Computed values

Calculations on a neutral Si interstitial in diamond cubic Si (Fd-3m) (54-atom cell) with SCC-DFTB (tight binding) yield a net spin magnetization integrated over the cell of 0.000 μB and a maximum local spin moment of 0.000 μB. With r²SCAN+rVV10, we obtain for tetragonal HfZrGe2O8 (P422) a computed band gap of 4.2 eV. Calculations on a neutral N vacancy (site 8 of 8) in GeSi2N4 (Pm) (28-atom cell) with PBE yield a mean outward relaxation of the nearest neighbours around the defect of -0.082 Å and a largest host-atom relaxation distance of 0.146 Å. With PBEsol, we obtain for monoclinic CsH2PO4 (P21/m) a computed max. energy gap near EF of 5.309 eV and a computed HOMO-LUMO energy gap ΔEHL of 5.309 eV. Calculations on a (001)-oriented surface of iridarsenite (IrAs2) (thickness t = 5.7 Å) with PBE yield a VBM depth below vacuum of 4.8 eV. With PBEsol, we obtain for rhombohedral AlCu(10-10) (R-3m) (thickness t = 5.6 Å) a DOS within ~0.2 eV of EF of 0.386 states/eV per atom. With PBE, we obtain for Se substituting for S in a sheet of MoSTe (1/12 substitution) a lattice parameter a of 3.367 Å, a thickness between the outermost atoms of 3.566 Å, a mean dopant–neighbour distance over the 3 closest atoms of 2.570 Å and a change in the in-plane area per atom of 0.323 %. Calculations on hexagonal Sr6GaN5 (P63/mcm) with HSE06 (remark: doubtful) yield a computed max. energy gap near EF of 1.193 eV. Calculations on Se substituting for Cl in tetragonal YOCl (P4/nmm) (doped at 1 in 8, biaxially strained by -1.5% in the (001) plane) with MACE-MPA-0 (machine-learned potential) (remark: doubtful: it relaxed to a cell whose proportions differ from the given one's by over 8%) yield a substitutional energy of 1.5 eV. With HSE06+D3(BJ)-ATM, we obtain for rhombohedral Ga2PAs(11-20) (R3m) (thickness t = 9.7 Å) a computed lowest direct bandgap of 1.902 eV. Experiment gives GaP0.5As0.5 (alloy, F-43m) a smallest direct gap of 2.04 eV (polycrystal, 1e+17 carriers per cm³, 300 K, electroreflectance). With PW91, we obtain for triclinic Y4Al2SnPbSi4 (P-1) a DOS within ~0.4 eV of EF of 0.414 states/eV per atom. Calculations on a neutral Al vacancy (site 2 of 2) in dhcp Al (P63/mmc) (48-atom cell) with LDA (remark: doubtful) yield a DOS within ~0.4 eV of EF of 0.440 states/eV per atom. Calculations on monoclinic CoNiCuSn (P21/m) with r2SCAN yield a DOS within ~0.2 eV of EF of 0.594 states/eV per atom, an electron spin polarization in an energy window around EF of -31.28 % and a maximum local spin moment of 1.709 μB. Calculations on tetragonal TiTa2Ru3(101) (P4/mmm) (thickness t = 11.6 Å) with PBEsol yield an avg. NN distance rNN of 2.598 Å, a slab thickness d between the centres of the outermost atoms of 10.38 Å and a minimum interatomic distance of 2.476 Å. With PET-MAD-S 1.6 (machine-learned potential), we obtain for CsCl-type MgAg a heat of formation of -0.2 eV/atom. Experimentally, it has a formation enthalpy of -36.9 kJ/mol (at 273 K, by solution calorimetry). Calculations on orthorhombic Ca3GeS (Pnma) with r2SCAN yield a lattice parameter a of 7.672 Å, a lattice constant b of 10.22 Å and a cell length c of 7.077 Å.